Compound, Symmetry, Case, Theory, Remark, Result, experimental value
chalcopyrite GaLiSe2, -, -, GGA-PBEsol, -, stiffness matrix element C13 34.08 GPa; stiffness matrix element C33 53.07 GPa; stiffness matrix element C44 26.35 GPa; Poisson's ratio (Voigt–Reuss–Hill average) 0.307; longitudinal wave velocity of the polycrystalline aggregate 3.808 km s⁻¹; transverse acoustic velocity v_T in polycrystalline form 2.008 km s⁻¹, -
Al2CNOY, R-3m, -, MACE-MPA-0 (machine-learned potential), -, ΔE_f -1.60 eV atom⁻¹, -
Ga4AlInN2As4, P1, -, SOGGA11, -, volume per atom 19.0 Å³ per atom, -
AsGeSb3SiZn2, P1, -, MACE-MPA-0 (machine-learned potential), -, transverse acoustic velocity v_T in polycrystalline form 1.963 km s⁻¹; Debye temperature from elastic constants 217.7 K, -
Mg5Zr, P2/m, -, r2SCAN+rVV10, -, volume per atom 22.0 Å³ per atom, -
LuGa2AlO6, R-3, -, GGA-PBEsol, -, bulk modulus 176 GPa, -
GeMg6O8, Fm-3m, -, GGA-PBEsol, -, volume per atom 9.9 Å³ per atom, -
NiCuTe, F-43m, at 10 GPa, LDA, -, volume per atom 14.7 Å³ per atom, -
AlB2N3, Cm, pressure: 8 GPa, HSE06+BSE, -, ground-state direct-exciton binding energy 0.356 eV; spectral position of the lowest-energy bright exciton 4.202 eV; refractive index at λ = 589 nm from the Bethe–Salpeter equation 2.308, -
LaCoO3, Imma, -, r²SCAN, without LO-TO splitting, top zone-centre optical mode 683 cm⁻¹, LaCoO3 (R-3c): highest zone-centre phonon = 677 cm⁻¹ (Raman)
MnFe2ZnN, P4/mmm, +2% biaxial strain in the (110) plane, PET-OMat-S (machine-learned potential), -, lowest zone-centre optic mode frequency (negative when imaginary) 161.1 cm⁻¹, -
NbRuMo4, Cmm2, -, r²SCAN, -, volume per atom 15.7 Å³ per atom, -
WC-type NV, -, -, r²SCAN, -, average DOS within approximately ±0.4 eV of the Fermi level 0.203 states/eV per atom; Voigt–Reuss–Hill shear modulus 277.4 GPa; isotropic Young's modulus in the Voigt–Reuss–Hill (VRH) scheme 660.7 GPa; stiffness matrix element C11 668.0 GPa; stiffness matrix element C12 200.8 GPa; stiffness matrix element C13 132.6 GPa, "NV (Fm-3m): shear modulus = 159 GPa (isotropic average); NV (NaCl type, Fm-3m): Young's modulus = 357 GPa"
GeO4Pb2, P1, -, rVV10, -, lowest zone-centre optic mode frequency (negative when imaginary) 49.28 cm⁻¹, -
Ba2Br6KTl, R3, -, rev-vdW-DF2, -, Debye temperature from elastic constants 87.20 K, -
coloradoite (HgTe), -, (001)-plane biaxial strain: -4.5%, r2SCAN+SOC, -, ΔE vs. the undeformed cell 18.53 meV atom⁻¹; mean in-plane stress (negative in compression) -1.935 GPa, -